{"compound": "FeGa3", "space_group": "P42/mnm", "system": "on the r2SCAN structure", "method": "HSE06 with spin-orbit coupling", "calculated electronic band gap [eV]": 0.9}
{"compound": "AsSeI", "space_group": "P2_1/c", "method": "B3LYP", "remark": "it relaxed far from the starting structure", "calculated electronic band gap [eV]": 3.3}
{"compound": "Tl3CuNb2Se12", "space_group": "P21/c", "method": "HSE06, corrected for spin-orbit coupling", "remark": "it relaxed far from the starting structure", "calculated electronic band gap [eV]": 1.7}
{"compound": "BaSrTi2O6", "space_group": "Fm-3m", "method": "BLYP", "calculated electronic band gap [eV]": 1.8, "measured": "BaSrTi2O6 (alloy, Pm-3m): band gap = 3.46 eV (film, optical absorption edge)"}
{"compound": "Ca12Al14O33", "space_group": "I-4", "method": "SCAN", "calculated electronic band gap [eV]": 2.2, "measured": "Ca12Al14O33 (I-43d): band gap = 7.0 eV (stoichiometric insulating C12A7, approximate)"}
{"compound": "Mg3Al2Si3O12 garnet", "method": "HSEsol", "calculated electronic band gap [eV]": 7.1, "measured": "band gap = 8.7 eV (pyrope, 300 K, normal-incidence specular reflectance)"}
{"compound": "CuHg(SeO3)2", "space_group": "P2_1/c", "method": "HSE06, corrected for spin-orbit coupling", "calculated electronic band gap [eV]": 3.9}
{"compound": "chalcopyrite LiGaTe2", "space_group": "I-42d", "method": "HSE06+D3", "calculated electronic band gap [eV]": 2.4, "measured": "band gap = 2.41 eV (chalcopyrite, single crystal, 298 K)"}
{"compound": "Na3MoO4Cl", "space_group": "P4/nmm", "method": "B3LYP", "calculated electronic band gap [eV]": 6.2}
{"compound": "Ba2BiInS5", "space_group": "Cmc21", "system": "on the r2SCAN+rVV10 structure", "method": "an optimally tuned hybrid with spin-orbit coupling", "calculated electronic band gap [eV]": 2.4, "measured": "band gap = 1.55 eV"}
{"compound": "MgO", "system": "r2SCAN-optimized structure", "method": "DFT-HSE06", "calculated electronic band gap [eV]": 6.5, "measured": "band gap = 7.8 eV (magnesia)"}
{"compound": "HoNiSb", "space_group": "F-43m", "system": "r2SCAN-optimized structure", "method": "LC-ωPBE", "remark": "4f levels left out", "calculated electronic band gap [eV]": 4.0, "measured": "band gap = 0.15 eV (thermal activation gap)"}